Computed values

Ni2AuIn (P42/mmc); r²SCAN; ΔHf: -0.05 eV/atom
HfZnO₃ (R3̄), keeping the ZnTiO₃ lattice; GGA-PBEsol; elastic modulus C33: 314.9 GPa; elastic modulus C44: 63.00 GPa; polycrystalline Poisson's ratio ν (Hill average): 0.397; longitudinal wave velocity of the polycrystalline aggregate: 6.185 km/s; aggregate shear-wave velocity VS: 2.556 km/s; Debye temperature from elastic constants: 396.2 K
ordered PdSe₀.₅S₁.₅ (P2₁), (001)-plane biaxial strain: -2.4%; rVV10; E(ε) − E(0): 8.739 meV per atom; mean biaxial stress (tension positive): -3.091 GPa
C₁₂F₈N₄S₂ (C2/m); rVV10 (remark: doubtful); electron effective mass m*: 1.93 m_0
TiTaMo4 (Cmmm); AM05; mean density of states in a window of roughly ±0.2 eV centred on EF: 0.578 states/eV per atom
ordered Cd₀.₄Hg₀.₂Zn₀.₄Te (R3m), ordered R3m structure with 30% unlike-atom pairs; GGA-PBEsol (remark: doubtful: the gap is so narrow that the bands may be inverted); orientationally averaged effective hole mass (harmonic average): 0.095 m_0
CuCo₃Hf₈ (C222); r²SCAN; average volume per atom: 17.9 A^3/atom
ordered Hg₀.₅Zn₀.₅S (P6₃mc); GGA-PBEsol; elastic modulus C13: 48.73 GPa; elastic modulus C33: 123.7 GPa; elastic modulus C44: 20.77 GPa; polycrystalline Poisson's ratio ν (Hill average): 0.347; longitudinal wave velocity of the polycrystalline aggregate: 3.966 km/s; aggregate shear-wave velocity VS: 1.917 km/s
rutile tin dioxide (P4₂/mnm); SCAN; average volume per atom: 12.1 A^3/atom [experiment: volume 11.92 Å³/atom (diffraction)]
YSeF (P63/mmc), on the lattice of YSF; r2SCANh; calculated minimum vertical band gap: 3.933 eV
C6H5NO3 (P21/m), at 1 GPa; HSE06+D3; largest C–ligand distance in the first coordination shell: 1.494 Å; volume change: -6.086 %
Fe₂MgSr₃O₉ (P3̄m1), (0001)-plane biaxial strain: -1.5%; PBEsol+U; magnetic moment: 0.00 Bohr magnetons per atom
manganese hexafluorotitanate (Fm3̄m), (111) biaxial strain, ε∥ = -1.5%, ε⊥ = 0; HSE; largest atomic spin magnetic moment: 4.197 μB
zinc-blende cadmium selenide; r²SCAN; B0: 52 GPa [experiment: CdSe (P63mc): bulk modulus 53 GPa]
Y₂AsBi (P4/mmm); r2SCAN+rVV10 (remark: doubtful: it includes the strain energy of another functional's geometry); ΔHf: -1.41 eV/atom
Sn₃Cu₂AuPd₆ (Pmmm), (010)-plane biaxial strain: -1.5%; HSE; average volume per atom: 15.8 A^3/atom
As₃Se₃O (P6₃/m); GGA-PBEsol; average volume per atom: 21.1 A^3/atom
IrSnSSe₃ (Pm); optB86b-vdW; mean density of states in a window of roughly ±0.2 eV centred on EF: 0.441 states/eV per atom
PtBaGe₂ (R3̄m); optB88-vdW; mean density of states in a window of roughly ±0.2 eV centred on EF: 0.384 states/eV per atom; average Fermi velocity: 5.780 10⁵ m/s
AgSc4AlSe8 (P-42m), +2.4% uniaxial strain along [100], other dimensions held; DD-r2SCANH (remark: doubtful: the step to a band edge, which was taken from another method's bands, may not hold here); calculated Eg: 2.96 eV
O3-sodium cobalt oxide (R3̄m); r²SCAN; unit cell dimension a: 2.884 Å; lattice parameter c: 15.45 Å; D_calc: 5.100 g/cm^3; average nearest-neighbor distance ⟨dNN⟩: 2.027 Å [experiment: a = 2.886, c = 15.587 Å (O3-type layered, 300 K, hexagonal setting, synchrotron powder XRD)]
CdNa₂Br₄ (Cmmm), uniaxial [001] strain of -0.75%; LDA; electron effective mass m*: 0.32 m_0
BeCdSeTe (R3m); HSE; calculated minimum vertical band gap: 1.282 eV
NiCo (R3̄m); EAM (force field); average volume per atom: 11.2 A^3/atom